When RbPt2Se3 in R-3m is calculated with TASK, the calculated widest gap near the Fermi level is 1.489 eV and the calculated gap between filled and empty levels is 1.489 eV.

We ran r2SCAN+rVV10 on C substituting for Se (site 1 of 2) in GaSe in P-6m2 (1 in 16) and found that its calculated widest gap near the Fermi level is 0.961 eV and its calculated gap between filled and empty levels is 0.438 eV. Experiment gives undoped GaSe (P-6m2) a band gap of 2.0 eV (300 K).

We ran HSE06 on ordered Cd0.5Zn0.5Te in P3m1 and found that its calculated widest gap near the Fermi level is 1.615 eV and its calculated gap between filled and empty levels is 1.615 eV.

When GaAlBP3 in P3m1 is calculated with HSE06, the calculated widest gap near the Fermi level is 1.687 eV and the calculated gap between filled and empty levels is 1.687 eV.

We ran optPBE-vdW on the point defect Cl_Se (site 1 of 3) in ordered Hg0.25Zn0.75Se in Pmn2_1 (substitution level 1/16) (remark: doubtful: this method may have relaxed the cell to another structure than the given one) and found that its calculated widest gap near the Fermi level is 0.422 eV.

We ran PBE0 on the neutral point defect Cs_i in Cs2AuMnBr6 in I4/mmm (supercell of 30 atoms) and found that its calculated widest gap near the Fermi level is 1.754 eV, its calculated gap between filled and empty levels is 0.000 eV, its net spin moment of the cell is 13 μB and its largest spin moment on one atom is 4.346 μB.

We ran HSE06 on the point defect Ru_Ir in TaIrSi in F-43m (substitution level 1/16) and found that its calculated widest gap near the Fermi level is 1.315 eV and its calculated gap between filled and empty levels is 0.000 eV.

When the point defect Hf_Mg (3-fold site) in hexagonal magnesium boronitride (substitution level 1/18) is calculated with HSE12 (remark: doubtful: the moment doesn't fit the electron count, so bands are partly filled on this k-mesh), the calculated widest gap near the Fermi level is 1.528 eV, the calculated gap between filled and empty levels is 0.000 eV, the net spin moment of the cell is 1 μB and the largest spin moment on one atom is 0.187 μB.